DFT results

DFT-LDA run on MgCuO2 (P-6m2), P3m1 order with 50% unlike pairs finished: calculated band gap = 0.00 eV
GGA-PBEsol run on HgZn3Se2Te2 (Pmm2) finished: calculated band gap = 0.26 eV
GLLB-SC run on GeSiC2 (P3m1) finished: calculated band gap = 2.92 eV
GGA-PBEsol run on monoclinic ordered PtSi0.25Ge0.75 (Pm), (001) biaxial strain, ε = +2% finished: calculated band gap = 0.00 eV
HSE06@PBE run on tin diselenide, two-dimensional structure finished: calculated band gap = 1.40 eV
HSE run on vanadium diselenide, two-dimensional structure finished: calculated band gap = 0.00 eV
HSEsol run on TlBGaAl2As5 (R3m) finished: calculated band gap = 0.00 eV
GGA-PBE run on rhombohedral Sn2CuAgNi4 (R-3m), (10-10) biaxial strain, ε = -0.75% finished: calculated band gap = 0.00 eV
HSE06@PBE run on Ga4P2AsSb (I-4), +1.6% biaxial strain in the (110) plane finished: calculated band gap = 1.22 eV
optB88-vdW run on cubic AlCu (Pm-3m) finished: calculated band gap = 0.00 eV; vs experiment: AlCu (C2/m): band gap = 0 eV (metallic, no gap)
DFT-LDA run on Ga8Se5S3 (P3m1), -0.5% biaxial strain in the (0001) plane finished: calculated band gap = 1.05 eV
HSE06@PBE run on cubic lead zirconate (Pm-3m) finished: calculated band gap = 3.49 eV
HSE run on monoclinic ordered Hf0.25Ti0.75O2 (C2/m), +1.2% shear, axes [001] and [010] finished: calculated band gap = 3.41 eV
HSEsol run on orthorhombic WCu2S2Se2 (Fmm2) finished: calculated band gap = 1.90 eV
GGA-PBE run on orthorhombic ordered W0.25Mo0.75S2 (Imm2), +3.6% shear, axes [100] and [001] finished: calculated band gap = 0.80 eV
GW (G0W0 from PBE) run on β-lead fluoride finished: calculated band gap = 6.47 eV; vs experiment: band gap = 5.0 eV (cubic)
HSE06@PBE run on monoclinic Li2NaF3 (P2/m), (010) biaxial strain, ε = +0.5% finished: calculated band gap = 9.78 eV
B3LYP run on cubic ordered Sn0.375Si0.625 (P-43m), uniaxial [111] strain of -2.4% (remark: doubtful: the step to a band edge, which was taken from another method's bands, may not hold here) finished: calculated band gap = 1.43 eV
HSE06@PBE run on orthorhombic ordered Si0.5Ge0.5 (Ama2), uniaxial [010] strain of -2% (remark: doubtful: the step to a band edge, which was taken from another method's bands, may not hold here) finished: calculated band gap = 0.71 eV; vs experiment: Si0.5Ge0.5 (alloy, amorphous): optical gap = 1.45 eV (film, hydrogenated a-Si,Ge:H, about 50 at.% Ge, glow discharge, Tauc plot)
r²SCAN run on SnHfZr2Te8, two-dimensional structure, in-plane ε_xx = ε_yy = +1.6% finished: calculated band gap = 0.00 eV
GGA-PBE run on trigonal ordered Ti0.5Hf0.5Se2 (P-3m1) finished: calculated band gap = 0.00 eV
DFT-LDA run on tetragonal SnPbK2Br6 (P4/m), under 4 GPa pressure finished: calculated band gap = 0.36 eV
HSEsol run on rutile germanium dioxide (P42/mnm) finished: calculated band gap = 3.61 eV; vs experiment: band gap = 4.68 eV (rutile)
DFT-LDA run on GaAl3N4 (Pm), +1% biaxial strain in the (010) plane finished: calculated band gap = 3.53 eV; vs experiment: Al0.75Ga0.25N (alloy, wurtzite, P63mc): band gap = 5.25 eV (film, 300 K, deep-UV photoluminescence)
GLLB-SC run on trigonal ordered In0.5Ga0.5N (P3m1), (0001) biaxial strain, ε = +1% finished: calculated band gap = 0.84 eV; vs experiment: In0.5Ga0.5N (alloy, wurtzite, P63mc): band gap = 1.75 eV (film, 295 K, optical absorption)
revPBE run on trigonal SnZrHfSe6 (P3m1) finished: calculated band gap = 0.28 eV
RPBE run on orthorhombic Ni2PtCo (Cmmm) finished: calculated band gap = 0.00 eV
HSE run on vacancy-ordered double perovskite cesium hexachloroplatinate (Fm-3m) finished: calculated band gap = 3.43 eV; vs experiment: optical gap = 2.16 eV (powder)
TPSS run on rutile TiO2 (P42/mnm), +1.5% biaxial strain in the (001) plane finished: calculated band gap = 2.11 eV; vs experiment: unstrained TiO2 (rutile, P42/mnm): band gap = 3.1 eV (bulk)
GGA-PBEsol run on BaCaNb2O6 (Fm-3m), on the lattice of BaSrNb2O6 finished: calculated band gap = 0.00 eV
GGA-PBEsol run on monoclinic ordered Si2.5Ge0.5N4 (Pm), uniaxial [010] strain of -2.4% finished: calculated band gap = 3.96 eV
mBJ run on 15R-zinc sulfide, +1.12% shear, axes [1-100] and [0001] finished: calculated band gap = 3.82 eV; vs experiment: unstrained ZnS (sphalerite, F-43m): band gap = 3.6 eV